Calculated properties

[HSEsol] Ag2CdSnTe4 (I-4, tetragonal): volume = 32.7 Å³ per atom
[DFT-r2SCAN] CuRuO4 (P2/c): volume = 10.0 Å³ per atom
[DFT-r2SCAN] Sr2La2O5 (C2/c, monoclinic): volume = 17.5 Å³ per atom
[DFT-r2SCAN] Y3HgS (Pnma, orthorhombic): volume = 25.8 Å³ per atom
[DFT-r2SCAN] CaRuRhSi2 (I-4m2, tetragonal): volume = 16.7 Å³ per atom
[DFT-r2SCAN] PuNi3-type ThFe3: volume = 16.4 Å³ per atom [experiment: volume 16.27 Å³/atom (diffraction)]
[DFT-r2SCAN] La2Si3O9 (P6_3/m, hexagonal): volume = 14.5 Å³ per atom
[r2SCAN+rVV10] MgGeN2 (I-42d): volume = 11.7 Å³ per atom
[DFT-r2SCAN] rock-salt ScN (Fm-3m): volume = 11.4 Å³ per atom [experiment: volume 10.94 Å³/atom (diffraction)]
[DFT-HSE06] ordered Cd0.2Zn0.8O (I-4m2, tetragonal): volume = 12.7 Å³ per atom
[DFT-HSE06] AgCd2AlSe4 (Pmn2_1, orthorhombic): volume = 26.9 Å³ per atom
[DFT-r2SCAN] AgSe2 (Pnnm): volume = 23.5 Å³ per atom
[DFT-r2SCAN] SrCaCd2O4 (Cmmm, orthorhombic): volume = 14.1 Å³ per atom
[DFT-r2SCAN] silicon: volume = 20.2 Å³ per atom [experiment: volume 20.02 Å³/atom (298 K, diffraction)]
[DFT-r2SCAN] SrVS3 (Cmc2_1, orthorhombic): volume = 23.2 Å³ per atom
[r2SCAN+rVV10] MgCd2Se3 (Cmc2_1, orthorhombic): volume = 27.6 Å³ per atom
[DFT-r2SCAN] Dy3MgMn4Si4 (P4mm, tetragonal): volume = 18.6 Å³ per atom
[DFT-r2SCAN] CaHf2Ir3 (P4/mmm): volume = 18.4 Å³ per atom
[DFT-r2SCAN] Th4CdGa3 (Imm2): volume = 26.6 Å³ per atom
[DFT-r2SCAN] V2GaC MAX phase: volume = 11.8 Å³ per atom
[DFT-r2SCAN] NiRh2S4 (Fd-3m): volume = 16.2 Å³ per atom
[r2SCAN+U] Ba3MnTa2O9 (P-3m1): volume = 14.1 Å³ per atom
[DFT-r2SCAN] Sr3(BO3)As (P63/mmc): volume = 19.6 Å³ per atom
[DFT-r2SCAN] Rb3GdBr6 (C2, monoclinic): volume = 45.9 Å³ per atom
[DFT-r2SCAN] Ti8O13 (P-1, triclinic): volume = 10.9 Å³ per atom
[DFT-r2SCAN] GdV2O4 (I4_1/amd, tetragonal): volume = 11.4 Å³ per atom
[DFT-r2SCAN] ordered Zr0.25Ti0.75C (Cmmm, orthorhombic): volume = 10.9 Å³ per atom
[r2SCAN+U] Li2CaUF8 (I-4, tetragonal): volume = 12.5 Å³ per atom
[r2SCAN+rVV10] CsSmSiS4 (P2_12_12_1, orthorhombic): volume = 26.9 Å³ per atom [experiment: volume 27.34 Å³/atom (diffraction)]
[r2SCAN+rVV10] bcc Fe (Im-3m): volume = 11.6 Å³ per atom [experiment: volume 11.64 Å³/atom (10 K, diffraction)]
[DFT-r2SCAN] Hf3CSb (Pm-3m, cubic): volume = 18.3 Å³ per atom
[DFT-PBEsol] HgTe (F-43m): volume = 34.5 Å³ per atom [experiment: volume 33.70 Å³/atom (diffraction)]